DFT results

Within PET-OMat-S (machine-learned potential), Hf2Au [I4/mmm] (-2.25% uniaxial strain along [100]) is found to have a cell volume per atom of 20 Å³/atom. When unstrained Hf2Au (I4/mmm) is measured, the volume is 20.19 Å³/atom (diffraction).

hexagonal Nb3Ti2Si3 [P6_3/mcm, No. 193] was studied in r2SCAN, where its formation energy equals -0.7 eV atom⁻¹.

elpasolite cesium sodium lanthanum chloride was studied in PBE0@PBE (remark: doubtful: the result may have an error that comes from the set-up or the analysis), where its theoretical bandgap energy equals 9.1 eV.

monoclinic ZrTi2O6 [C2, No. 5] ((100) in-plane biaxial strain of +0.75%) was studied in CHGNet 0.3.0 (machine-learned potential) (remark: doubtful), where its cell volume per atom equals 22 Å³/atom.

orthorhombic HfZrGe2O8 [Pmm2, No. 25] (at a pressure of 7.5 GPa) was studied in PBEsol, where its theoretical bandgap energy equals 1.4 eV.

beta-tridymite SiO2 [P63/mmc] (+2% biaxial strain in the (0001) plane) was studied in PBEsol, where its out-of-plane strain ε⊥ for the (0001) orientation equals -1.423 %.

orthorhombic Cs2Ca2Cl5Br [Cmmm, No. 65] was studied in LDA, where its theoretical direct band gap equals 4.858 eV.

Within HSE06@PBE, orthorhombic CaMgF4 [Pmn2_1, No. 31] is found to have a theoretical direct band gap of 8.550 eV.